Computed values

Task: estimate the AM05 result for BaNi2P2 (I4/mmm) (at 3 GPa).
Answer: volume 17.1 Å3/atom

Task: estimate the rVV10 result for Pt3TeSSe4 (P3m1).
Answer: volume 22.1 Å3/atom

Q: What does r2SCAN meta-GGA give for monoclinic Ga1 In2 N4 Sc1 (C2/m) (+3% biaxial strain parallel to (010))?
A: The volume is 12.1 Å3/atom.

Task: estimate the GGA-PBEsol result for rock-salt ZrN (+2.4% uniaxial deformation along [001]).
Answer: volume 12.0 Å3/atom
As measured, unstrained ZrN (Fm-3m) has a volume of 11.99 Å³/atom (diffraction).

Q: What does r2SCAN meta-GGA give for Cs4Cd2Se3S (Cm)?
A: The volume is 38.1 Å3/atom.

Q: What does PET-OMat-S (machine-learned potential) give for cubic Cs1 Sb1 Zn1 (F-43m)?
A: The volume is 36.6 Å3/atom.

Task: estimate the PET-MAD-S 1.6+D3(BJ) (machine-learned potential) result for trigonal Cl6 Cs1 Sn1 Tl1 (P312).
Answer: volume 36.6 Å3/atom

Task: estimate the EAM (force field) result for hcp Ag (P63/mmc) (+2% biaxial strain in the (11-20) plane).
Answer: volume 17.5 Å3/atom
When unstrained Ag (P63/mmc) is measured, the volume is 17.81 Å³/atom (diffraction).

Q: What does GGA-PBEsol give for rhombohedral Mg3 Sc2 (R-3m)?
A: The volume is 23.1 Å3/atom.

Task: estimate the GGA-PBEsol result for monoclinic Br4 Ca1 Li2 (C2/m).
Answer: volume 27.8 Å3/atom

Q: What does SevenNet-l3i5 (machine-learned potential) give for orthorhombic Cs3 F1 H2 (Immm) (+1.5% biaxial strain parallel to (001))?
A: The volume is 34.1 Å3/atom.

Q: What does GGA-PBEsol give for rhombohedral C4 Cu1 Ga1 N1 P3 (R3m) (remark: doubtful: it relaxed to a cell whose proportions differ from the given one's by over 8%)?
A: The volume is 24.5 Å3/atom.